| compound | space group | case | measured | theory | calculated smallest direct gap [eV] |
|---|---|---|---|---|---|
| As₂F₁₂LiNa | R3̄m, #166 | at 3 GPa | - | HSE06@PBE | 7.436 |
| Ta2O5 | Pbam | - | Ta2O5 (Amm2): band gap = 4.0 eV (powder, diffuse reflectance) | PBE0@PBE | 5.599 |
| HgZn2SeTe2 | P3m1 | -1.2% biaxial strain in the (0001) plane | - | PBEsol0 | 0.499 |
| diamond cubic Si | Fd-3m | - | smallest direct gap = 3.5 eV (298 K, at zone centre) | HSE06@PBE | 3.290 |
| ordered GaP₀.₇₅As₀.₂₅ | Cm, #8 | - | - | GGA-PBEsol | 1.132 |
| O₆Si₂Ti | C222, #21 | on the lattice of GeSi2O6 | - | HSEsol | 6.397 |
| ordered Sc₀.₅In₀.₅N | R3m, #160 | - | - | HSEsol | 2.159 |
| Ga2AsSb | P-4m2 | at 2 GPa | GaAs0.5Sb0.5 (alloy, F-43m) at ambient pressure: band gap = 0.81 eV | MS2 | 0.507 |